Simulation summary

[DFT-HSE06] TiCoGe [Pnma], (1 0 0) facet, 12.3 Å film: theoretical energy band gap = 0.00 eV
[HSE12s] In₄Bi [C2/m], (0 0 1) facet, 5.5 Å film: theoretical energy band gap = 0.00 eV
[DFT (LDA)] MnCoPtGa [F4̄3m], (1 1 0) facet, 6.3 Å film: theoretical energy band gap = 0.00 eV
[HISS] W2B3 [Imm2], (100) surface, 12.1 Å film: theoretical energy band gap = 0.00 eV
[DFT-r2SCAN] zinc dibromide [I4̄2d], (1 1 0) facet, 6.1 Å film: theoretical energy band gap = 3.92 eV
[r2SCAN-L] CaAuBi₂ [P4/nmm]: theoretical energy band gap = 0.00 eV
[DFT-HSE06] Nb₈Pd [Fmmm], (0 0 1) facet, 13.7 Å film: theoretical energy band gap = 0.00 eV
[DFT-HSE06] ordered KC₂N₂I₀.₅Br₀.₅ [C2/m]: theoretical energy band gap = 6.09 eV
[DFT-PBEsol] Fe₄Co₄Ni₅ [I4/m], (1 0 0) facet, 13.4 Å film: theoretical energy band gap = 0.00 eV
[DFT-r2SCAN] GdPt2Si2 [P4/nmm]: theoretical energy band gap = 0.00 eV
[TASK] CoAsO₄ [Imma]: theoretical energy band gap = 1.84 eV
[DFT-r2SCAN] In4AlN5 [Cm], (010) surface, 5.1 Å film: theoretical energy band gap = 0.71 eV
[DFT-PBEsol] InBiTe₂ [R3̄m], (112̄0) facet, 4.5 Å film: theoretical energy band gap = 0.33 eV
[DFT-PBEsol] BaMgBiF [P4/nmm], (1 0 0) facet, 7.0 Å film: theoretical energy band gap = 0.44 eV; vs experimental value: bulk BaMgBiF (LaOAgS-type (1111) tetragonal, P4/nmm): band gap 0.9 eV (powder, diffuse reflectance)
[HISS] Pd4NiIn5 [P4/mmm]: theoretical energy band gap = 0.00 eV
[DFT-r2SCAN] SnGe₄C [I4̄m2], (1 0 0) facet, 5.7 Å film, hydrogen-capped (remark: doubtful: the gap is so narrow that the bands may be crossed or inverted): theoretical energy band gap = 0.06 eV
[PBE0] HfMoO5 [Pm]: theoretical energy band gap = 2.85 eV
[DFT-HSE06] CaMgGa₂ [Fm3̄m]: theoretical energy band gap = 0.00 eV
[rVV10] NbSnTe₃Se [Pm]: theoretical energy band gap = 0.00 eV
[DFT-r2SCAN] Pd3Se [Cmcm], (110) surface, 4.5 Å film: theoretical energy band gap = 0.00 eV
[HSE03] Y5P4S, (100) film, about 9 Å thick ({310} on the underlying cubic axes), with Sc for the outermost Y: theoretical energy band gap = 0.00 eV
[DFT-HSE06] Cs₂PbSbH [P2₁/m], (0 1 0) facet, 13.9 Å film (remark: doubtful: the run may have ended in a false, metastable or unconverged electronic or spin state): theoretical energy band gap = 1.04 eV
[DFT-HSE06] Ba2CaWO6 [C2/m]: theoretical energy band gap = 4.32 eV; vs experimental value: Ba2CaWO6 (I4/m): band gap 3.6 eV (powder, diffuse reflectance)
[DFT-PBEsol] Pb₅CdS₆ [C2/m], (0 1 0) facet, 12.3 Å film: theoretical energy band gap = 1.13 eV